At the HSE06 level, hexagonal BiTeF [No. 186] (+1% isotropic strain within the (0001) plane) (remark: without LO-TO splitting) shows a highest phonon wavenumber at q = 0 (without LO–TO splitting) of 215 1/cm.

At the HSE06 level, In2AlGaSe4 [I-42m] (remark: without LO-TO splitting) shows a highest phonon wavenumber at q = 0 (without LO–TO splitting) of 398 1/cm.

At the GFN1-xTB (tight binding) level, SiSn [P63mc] (+2% biaxial strain in the (0001) plane, other dimensions held) (remark: without LO-TO splitting) shows a highest phonon wavenumber at q = 0 (without LO–TO splitting) of 344 1/cm.

At the MACE-MPA-0 (machine-learned potential) level, monoclinic MgCu2SnTeSe3 [No. 8] (remark: without LO-TO splitting) shows a highest phonon wavenumber at q = 0 (without LO–TO splitting) of 254 1/cm.

According to r2SCAN, Na2TlNbO4 [I-42m] (-1% biaxial strain in the (001) plane) (remark: without LO-TO splitting) has a highest phonon wavenumber at q = 0 (without LO–TO splitting) of 809 1/cm.

According to r2SCAN, γ-copper(I) bromide [No. 216] (remark: without LO-TO splitting) has a highest phonon wavenumber at q = 0 (without LO–TO splitting) of 132 1/cm. When it is measured, the highest zone-centre phonon is 138 cm⁻¹ (single crystal, 80 K, Raman).

At the PBEsol level, La2Ag3Zn [Cm] (remark: without LO-TO splitting) shows a highest phonon wavenumber at q = 0 (without LO–TO splitting) of 166 1/cm.

At the SevenNet-0 (machine-learned potential) level, NaInSeTe [I212121] (remark: doubtful: it relaxed to a cell whose proportions differ from the given one's by over 8%; without LO-TO splitting) shows a highest phonon wavenumber at q = 0 (without LO–TO splitting) of 179 1/cm.

According to r2SCAN, rock-salt scandium monosulfide [No. 225] (-1.5% [001] uniaxial strain) (remark: without LO-TO splitting) has a highest phonon wavenumber at q = 0 (without LO–TO splitting) of 348 1/cm.

At the PBEsol level, trigonal Al2Ga2P3As [No. 156] (remark: without LO-TO splitting) shows a highest phonon wavenumber at q = 0 (without LO–TO splitting) of 439 1/cm.

According to PET-MAD-S 1.6 (machine-learned potential), Sn2GeSi2 [R-3m] (+0.8% biaxial strain in the (0001) plane) (remark: without LO-TO splitting) has a highest phonon wavenumber at q = 0 (without LO–TO splitting) of 403 1/cm.

According to r2SCAN, trigonal magnesium antimonide (Mg3Sb2) [No. 164] (+1.5% [0001] uniaxial strain) (remark: without LO-TO splitting) has a highest phonon wavenumber at q = 0 (without LO–TO splitting) of 248 1/cm.